First-principles data

wurtzite gallium monophosphide in P6$_3$mc, no. 186 | GGA-PBE | theoretical density 4.012 g/cm3 | ⟨d$_{NN}$⟩ 2.381 Å | cell parameter a 3.880 Å | c-axis length 6.393 Å | average nearest-neighbor distance at the 4-coordinate P site 2.383 Å; vs lab value: GaP (P63mc): a = 3.839, c = 6.34 Å (nanostructure, powder X-ray diffraction); GaP (zincblende, F-43m): density 4.14 g/cm³ (300 K)
Cu2NiSn in Amm2, +2% biaxial strain in the (001) plane | GGA-PBEsol | longest Sn bond length in the first coordination shell 2.771 Å | out-of-plane strain normal to (001) -2.061 %
M'-type dysprosium orthotantalate, +1% isotropic strain within the (010) plane | GGA-PBEsol | cell parameter a 5.171 Å | length of lattice vector b 5.382 Å | c-axis length 5.355 Å | theoretical density 9.148 g/cm3 | ⟨d$_{NN}$⟩ 1.989 Å | minimum first-shell distance around Dy 2.307 Å; vs lab value: DyTaO4 (P2/c): a = 5.129 Å (300 K, synchrotron powder XRD, on the paper's own axes)
CsCl-type caesium iodide, -1.2% isotropic strain within the (110) plane | PET-OMAD-S (machine-learned potential) | elastic strain energy 1.072 meV atom⁻¹ | average in-plane normal stress (+ tensile, − compressive) -0.319 GPa
α-quartz silicon(IV) oxide, -2% isotropic strain within the (0001) plane | HSE06@PBE | calculated direct gap E$_g$,dir 8.054 eV; vs lab value: unstrained SiO2 (P42/mnm): optical gap 8.75 eV (single crystal, 290 K, optical absorption threshold)
V2SeS in Pmmn, +1.6% biaxial strain in the (010) plane | GGA-PBEsol | electronic DOS in a window of about ±0.2 eV centered on the Fermi energy 0.883 states/eV per atom | elastic strain energy 4.528 meV atom⁻¹ | average in-plane normal stress (+ tensile, − compressive) 3.144 GPa
FeCo$_6$ in Cmcm, no. 63 | SevenNet-l3i5 (machine-learned potential) | heat of formation 0.09 eV atom⁻¹
CuGe$_2$ in I4/mmm, no. 139 | AM05 | electronic DOS in a window of about ±0.2 eV centered on the Fermi energy 0.403 states/eV per atom | average Fermi velocity 9.626 10⁵ m/s